revTPSS gives B31 RhGe a ΔEf of -0.60 eV per atom. In experiments on it, the formation enthalpy is -0.5897 eV/atom (direct synthesis calorimetry).
DFT (r2SCAN) gives Li2PdAl (F-43m) a modulus of rigidity of 33 GPa and a Young's modulus of 87 GPa.
hybrid DFT (HSE06) predicts that Ra2PbO4 (radium lead oxide) (#139) has a magnetization M of 0.00 μB per atom.
r2SCAN+rVV10 gives In3Te2Se (I4/mmm) a bulk elastic modulus of 51 GPa.
G0W0 with spin-orbit coupling predicts that Ga(SO4)F (#15) has a calculated band gap of 8.41 eV.
hybrid DFT (HSE06) gives Cs2GeTeSe2 (#12) a calculated band gap of 1.79 eV.
DFT (r2SCAN) gives NaSc9N9 (sodium scandium nitride) (#123) a volume per atom of 12.3 Å3/atom.
DFT (r2SCAN) predicts that the (11-20) surface of Nb4CN3 (P-6m2) has a work function Φ of 4.48 eV.
DFT (r2SCAN) predicts that Ca16Si3Sb2Te7 (#1) has a volume per atom of 29.5 Å3/atom.
DFT-PBEsol gives Hf8Zr8C12F9 (P-3m1) a modulus of rigidity of 84 GPa and a Young's modulus of 208 GPa.
hybrid DFT (HSE06) gives SrSO4 (I41/amd) a ΔEf of -2.29 eV per atom. Measurements on SrSO4 (Pnma) find a formation enthalpy of -1453.1 kJ/mol (298 K).
DFT (r2SCAN) predicts that Pb3HfO8 (lead hafnium oxide) (#13) has a magnetization M of 0.00 μB per atom.
DFT (r2SCAN) gives NbPt6V3Te3Se9S8 (#143) (remark: the magnetic order is undecided) a highest magnetic moment on any atom of 1.21 μ_B, a Js of 0.07 T, a modulus of the electron spin polarization P(EF) of 58 % and an energy gain of the FM state over the most stable alternative spin configuration of 0.0 meV per magnetic atom.
DFT (r2SCAN) predicts that Cd3(BO3)2 (#58) has a ΔEf of -1.92 eV per atom.
r2SCAN+rVV10 predicts that CsBiHf2S6 (cesium bismuth hafnium sulfide) (#62) has a bulk elastic modulus of 31 GPa.
DFT (r2SCAN) predicts that Sc2GeN2 (#129) has a ΔEf of -1.55 eV per atom.